Computed values

Calculations on GaAlIn2Se4 (#1) with DFT-PBEsol yield an atomic volume of 25.8 Å^3/atom.
Calculations on SnAg2Cu (#12) with rev-vdW-DF2 yield a calculated E_g of 0.00 eV.
Calculations on LaAg4Ba (#216) with DFT-PBEsol (remark: doubtful) yield an electron-phonon resistivity at 300 K of 238.7 uOhm cm.
With DFT-PBEsol, we obtain for In3NAsSb (#156) (-1% uniaxial strain along [1-100]) (remark: doubtful) an electron-phonon resistivity at 300 K of 113.1 uOhm cm.
With vdW-DF2, we obtain for Zr2Ta (#139) a ΔE_f of 0.15 eV atom⁻¹.
When InNbO4 (P2/c) is measured, the volume is 11.96 Å³/atom (diffraction). Calculations on indium niobate (#14) with DFT-r2SCAN yield an atomic volume of 12.3 Å^3/atom.
Calculations on Cu2ThK2S4 (#12) (+1% biaxial strain in the (100) plane) with DFT-PBEsol yield an E_strain of 1.166 meV atom⁻¹ and an average in-plane stress (tensile positive) of 0.817 GPa.
With LDA (VWN), we obtain for SnCdF6 (#225) a calculated E_g of 3.61 eV.